First-principles data

r2SCAN meta-GGA run on monoclinic FeAl₂Si₂ (C2/m) finished: average volume per atom = 13.9 Å^3/atom
r2SCAN meta-GGA run on BaFeCm2S5 (I4cm) finished: average volume per atom = 22.7 Å^3/atom
r2SCAN meta-GGA run on cubic La₂₀Fe₈C₁₂Te₇ (Fm3̄m) finished: average volume per atom = 23.9 Å^3/atom
r2SCAN meta-GGA run on monoclinic Ca₅Al (C2/m) finished: average volume per atom = 37.1 Å^3/atom
r2SCAN meta-GGA run on monoclinic NaLi₂HgF₈ (P2/m) finished: average volume per atom = 12.4 Å^3/atom
r2SCAN+D4 run on alpha-lithium iridate finished: average volume per atom = 8.8 Å^3/atom
r2SCAN meta-GGA run on CePaN2Se (Cm) finished: average volume per atom = 20.2 Å^3/atom
r2SCAN meta-GGA run on tetragonal ScPuNSe₂ (P4/nmm) finished: average volume per atom = 20.5 Å^3/atom
r2SCAN+rVV10 run on monoclinic K₃Sc₂NpSe₆ (C2/m) finished: average volume per atom = 27.2 Å^3/atom
r2SCAN+rVV10 run on orthorhombic Cs₂KU₂S₇ (Cmcm) finished: average volume per atom = 30.7 Å^3/atom
HSE06 hybrid DFT run on rhombohedral bismuth selenide finished: average volume per atom = 31.1 Å^3/atom [measured: volume 28.38 Å³/atom (diffraction)]
r2SCAN+U run on monoclinic AcCoPuO₆ (C2) finished: average volume per atom = 15.0 Å^3/atom